Calculated properties

Crystal  Symmetry  System  Method  Result  experiment
Cu4 Zn5  #139  external pressure of 12 GPa  r²SCAN  lowest optical phonon at the zone centre (negative if imaginary) 119.3 cm⁻¹  -
Rb2K3AuO2Te  Pmm2  -  SevenNet-0 (machine-learned potential)  lowest optical phonon at the zone centre (negative if imaginary) 41.38 cm⁻¹  -
Bi2 Ca1 Mg2  #164  -0.75% (0001) biaxial strain  GGA-PBEsol  lowest optical phonon at the zone centre (negative if imaginary) 56.59 cm⁻¹; mean lattice thermal conductivity at 300 K 4.169 W/(m K); lattice thermal conductivity across the c axis at 300 K 4.025 W/(m K); lattice thermal conductivity along the c axis at 300 K 4.457 W/(m K); mean lattice thermal conductivity at 300 K with a single isotope of each element 4.187 W/(m K)  unstrained Bi2 Ca1 Mg2 (P-3m1): thermal conductivity = 2.91 W/(m K) (polycrystal, 295 K, less the electrons' part, measured total less Wiedemann-Franz electronic part); unstrained Bi2 Ca1 Mg2 (P-3m1): thermal conductivity = 2.9 W/(m K) (polycrystal, 302 K, less the electrons' part)
As1 H1 Mg1 Ra1  #156  -  GGA-PBEsol  lowest optical phonon at the zone centre (negative if imaginary) 88.69 cm⁻¹; mean electronic relative permittivity 8.514; long-wavelength refractive index (mean over directions) 2.918  -
Ge3 Nb4 Si1 Ta4  #38  -  r²SCAN  lowest optical phonon at the zone centre (negative if imaginary) -47.29 cm⁻¹  -
SrAlGaSe4  Ama2  -  r²SCAN  lowest optical phonon at the zone centre (negative if imaginary) 46.12 cm⁻¹; mean electronic relative permittivity 5.261; long-wavelength refractive index (mean over directions) 2.294  -
SiGe  Imm2  -2.4% biaxial strain in the (001) plane  r²SCAN  lowest optical phonon at the zone centre (negative if imaginary) 104.9 cm⁻¹  -
Sc2Ru4BCSi2  Amm2  on the lattice of Sc2Co4BCSi2  GGA-PBEsol  lowest optical phonon at the zone centre (negative if imaginary) 87.71 cm⁻¹  -